Calculated properties

crystal; space group; system; experimental value; method; result
Ti5Mo; P4/mmm; -; -; AM05; computed band gap 0.0 eV
As₂S₂Se₂Sr; #1; -; -; DFT-HSE06; computed band gap 1.9 eV
C49 TiSi2; Cmcm; -2% biaxial strain in the (100) plane; unstrained TiSi2 (Fddd): volume = 14.14 Å³/atom (diffraction); DFT-HSE06; atomic volume 14 Å3/atom
EuSnSeTe; R-3m; -; -; rVV10+U; net magnetic moment μ 1.8 μ_B/atom